Compound & Symmetry & Method & Volume [Å³/atom] & lab value \\
\hline
KAsSe2 & Cc & B3LYP & 36 & KAsSe2 (P1): volume 30.79 Å³/atom (diffraction) \\
RbPb$_{2}$Cl$_{5}$ & P2$_{1}$/c & r2SCAN+rVV10 & 28 & - \\
tolbachite (CuCl2) & C2/m & vdW-DF3-opt2 & 21 & volume 21.92 Å³/atom (diffraction) \\
NaInSe2 & R-3m & DFT-PBE & 25 & volume 23.79 Å³/atom (diffraction) \\
titanite-type CaSi2O5 & C2/c & revPBE+D3 & 10 & volume 10.00 Å³/atom (diffraction) \\
W$_{5}$B$_{21}$ & P6$_{3}$/m & LAK & 9 & - \\
BeAl$_{6}$O$_{10}$ & P2$_{1}$/c & rVV10 & 9 & - \\
YPtSb & F-43m & optB86b-vdW & 24 & volume 23.05 Å³/atom (diffraction) \\
Li2SiO3 & Cmc21 & DFT-PBE & 10 & volume 9.84 Å³/atom (diffraction) \\
demicheleite-(Br) (BiSBr) & - & DFT (r2SCAN) & 29 & volume 26.00 Å³/atom (diffraction) \\
HfPtSn & F$\bar{4}$3m & DFT-PBE & 22 & volume 20.94 Å³/atom (diffraction) \\
gamma-Si$_{3}$N$_{4}$ & Fd$\bar{3}$m & DFT (r2SCAN) & 8 & Si3N4 (P63/m): volume 10.42 Å³/atom (diffraction) \\
D022 VAl3 & I4/mmm & r2SCAN+D3 & 14 & - \\
C15 TaV$_{2}$ & Fd$\bar{3}$m & BLYP & 16 & volume 15.29 Å³/atom (diffraction) \\
rutile CrO$_{2}$ & - & DFT (r2SCAN) & 9 & volume 9.50 Å³/atom (diffraction) \\
marcasite-type OsP2 & Pnnm & revPBE+D3 & 14 & volume 14.64 Å³/atom (diffraction) \\
Ag$_{2}$In$_{2}$GeSe$_{6}$ & Cc & optB88-vdW & 27 & volume 25.76 Å³/atom (diffraction) \\
orthorhombic BaBr2 & Pnma & r2SCAN-L & 34 & volume 33.90 Å³/atom (diffraction) \\
GdPd & Cmcm & DFT (r2SCAN) & 23 & volume 22.41 Å³/atom (diffraction) \\
huntite-type GdFe$_{3}$(BO$_{3}$)$_{4}$ & - & optB86b-vdW & 10 & volume 9.87 Å³/atom (297 K, diffraction) \\
Pd$_{2}$Ga & Pnma & DFT (LDA) & 14 & volume 14.43 Å³/atom (295 K, diffraction) \\
Bi$_{2}$MoO$_{6}$ & P2$_{1}$/c & DFT (LDA) & 14 & Bi2MoO6 (Pca21): volume 13.62 Å³/atom (diffraction) \\
cubanite (CuFe$_{2}$S$_{3}$) & Pnma & r2SCAN+D4 & 18 & volume 18.65 Å³/atom (diffraction) \\
zircon-type ScPO$_{4}$ & I4$_{1}$/amd & vdW-DF-cx & 10 & volume 10.50 Å³/atom (diffraction) \\
K3Mo10O30 & C2/m & r2SCAN+rVV10 & 14 & volume 14.08 Å³/atom (diffraction) \\
CsInTe$_{2}$ & C2/c & vdW-DF3-opt2 & 43 & volume 42.56 Å³/atom (293 K, diffraction) \\
BaNd$_{2}$CuO$_{5}$ & P4/mbm & r2SCANh & 15 & volume 14.49 Å³/atom (diffraction) \\
BaIn2O4 & P21/c & rVV10 & 15 & volume 14.68 Å³/atom (diffraction) \\
La$_{4}$Cu$_{6}$MnS$_{10}$ & P$\bar{1}$ & vdW-DF2 & 22 & volume 19.36 Å³/atom (diffraction) \\
LiZnPO4 & Cc & BLYP & 13 & volume 11.97 Å³/atom (diffraction) \\
calciotantite (CaTa$_{4}$O$_{11}$) & - & DFT-PBE & 13 & volume 12.84 Å³/atom (diffraction) \\
Al2SiO4(OH)2 & Pnma & r2SCAN, at 300 K with vibrations & 8 & - \\